First-principles data

At the OFR2 level, CoAu2CuIn2 (P3m1) shows a magnetization M of 0.1 Bohr magnetons per atom.
According to GGA-PBEsol, RbCrS2O8 (P-3) (+2.4% shear strain between [0001] and [1-100]) has a magnetization M of 0.2 Bohr magnetons per atom. Measurements on unstrained RbCrS2O8 (P-3) find a saturation moment per atom of 0.25 μB (powder, 1.8 K, magnetisation against field).
According to r²SCAN, Ru2CoNi2Al3 (R3m) (+3% uniaxial strain along [1-100], other dimensions held) has a magnetization M of 0.4 Bohr magnetons per atom.
According to TPSSh, CrSeBr (chromium selenide bromide) (C2/m, no. 12) (cell parameters taken from CrTeBr) has a magnetization M of 1.0 Bohr magnetons per atom.
At the GGA-PBEsol level, Ru4FeAl3 (P4/mmm, no. 123) (-2.25% axial strain along [001] at fixed cross-section) shows a magnetization M of 0.0 Bohr magnetons per atom.
According to r²SCAN, MnMo7 (P4/mmm, no. 123) (under biaxial strain of +1.6% in the (100) plane, other dimensions fixed) has a magnetization M of 0.3 Bohr magnetons per atom.
According to MS1, CrPt5 (P4/mmm, no. 123) has a magnetization M of 0.2 Bohr magnetons per atom.
According to DFT-LDA, Pt2PdNi3 (P2/m, no. 10) has a magnetization M of 0.5 Bohr magnetons per atom.
At the rev-vdW-DF2 level, HfTiVSe6 (P3m1, no. 156) shows a magnetization M of 0.1 Bohr magnetons per atom.
According to PBEsol+SOC, FePt6Ni (P4/mmm, no. 123) (under biaxial strain of +2% in the (001) plane, other dimensions fixed) has a magnetization M of 0.6 Bohr magnetons per atom.
At the OFR2 level, C15 TaCo2 shows a magnetization M of 0.2 Bohr magnetons per atom.
According to r²SCAN, CaMn2Sb2 (P-3m1, no. 164) (remark: not the ground state) has a magnetization M of 1.7 Bohr magnetons per atom.
At the DFT-LDA level, VNi7 (Fm-3m, no. 225) shows a magnetization M of 0.1 Bohr magnetons per atom.
At the GGA-PBEsol level, Co3Pt2 (P-3m1) shows a magnetization M of 1.1 Bohr magnetons per atom.
According to r2SCAN-L, Sr2MnReO6 (Fm-3m, no. 225) (remark: doubtful) has a magnetization M of 0.1 Bohr magnetons per atom. Experimentally, Sr2MnReO6 (double perovskite, P21/c) has a saturation moment per atom of 0.28 μB (4.2 K, at 5 T).
At the GGA-PBEsol level, Hf6TiMnPd4 (I4mm, no. 107) (remark: not the ground state) shows a magnetization M of 0.2 Bohr magnetons per atom.
According to r²SCAN, BaFe2As4O14 (C2/c, no. 15) (cell parameters taken from BaFe2P4O14) has a magnetization M of 0.5 Bohr magnetons per atom.
According to TASK, NiZrGeAs (P4/nmm, no. 129) (at 2 gigapascals) (remark: doubtful: differences from other cells or methods may come from unequal k-meshes, smearings or other settings) has a magnetization M of 0.1 Bohr magnetons per atom.
According to GGA-PBEsol, RuAg2CuO4 (P2/m, no. 10) (cell parameters taken from FeAg2CuO4) has a magnetization M of 0.1 Bohr magnetons per atom.
At the r²SCAN level, V4Pd4AgAu3 (C2, no. 5) (-1% isotropic strain within the (001) plane) shows a magnetization M of 0.5 Bohr magnetons per atom.
According to GGA-PBEsol, Fe2CoMn3 (P2/m) (-1.5% biaxial strain in the (010) plane) has a magnetization M of 0.0 Bohr magnetons per atom.
According to TM, TaRhCoZn (F-43m) (+2.4% biaxial strain in the (110) plane) has a magnetization M of 0.3 Bohr magnetons per atom.
At the HSE level, ZnCoS2 (P-4m2, no. 115) (cell parameters taken from ZnCoSe2) shows a magnetization M of 0.0 Bohr magnetons per atom.
At the vdW-DF-cx level, MnCo2Al3 (P4/mmm, no. 123) shows a magnetization M of 0.3 Bohr magnetons per atom.